[MACE-MPA-0 (machine-learned potential)] MgPb4Zn2Te7 in Imm2, no. 44 (remark: without LO-TO splitting): highest zone-center phonon = 232 cm-1
[PBEsol] BaFePtP2 in F222: density of states within about 0.4 eV of the Fermi level = 0.657 states/eV per atom, largest spin moment on one atom = 1.497 μB
[SevenNet-0 (machine-learned potential)] VMnFeGa in P4222, no. 93: transverse speed of sound in a polycrystal = 2.346 km/s, elastic Debye temperature = 345.6 K
[HSE06] LaAu4Al3 in P4/mmm, on the lattice of LaAu4Ga3: transverse speed of sound in a polycrystal = 1.734 km/s, elastic Debye temperature = 213.2 K
[HSE06] Mg2ZrAg in I4/mmm, no. 139 (remark: doubtful: it includes the strain energy of another functional's geometry): formation energy = 0.0 eV/atom
[r2SCAN+SOC] ordered InP0.8As0.2 in R-3m, no. 166: computed band gap = 0.0 eV
[PET-OMat-S (machine-learned potential)] V2NbGa2 in P4/mbm: elastic constant C44 = 96.97 GPa, Poisson's ratio (Hill average) = 0.381, longitudinal speed of sound in a polycrystal = 5.359 km/s, transverse speed of sound in a polycrystal = 2.350 km/s, elastic Debye temperature = 318.6 K
[r2SCAN] Mg2Pb5S5Se2 in Cm, no. 8: electron effective mass = 0.27 m_e
[LDA] A15 Nb3Rh: density of states within about 0.2 eV of the Fermi level = 0.809 states/eV per atom
[HSE06] Ni5Cu2Sn in I4/mmm, no. 139: volume = 12 Å³/atom
[WC] tiemannite (mercuric selenide): longitudinal speed of sound in a polycrystal = 2.955 km/s, transverse speed of sound in a polycrystal = 1.317 km/s, elastic Debye temperature = 144.0 K [measured: Debye temperature 151 K (from elastic constants, 10 MHz pulse-echo elastic constants)]
[PBEsol] NaLaZr2O6 in P4/mmm, no. 123: computed band gap = 3.1 eV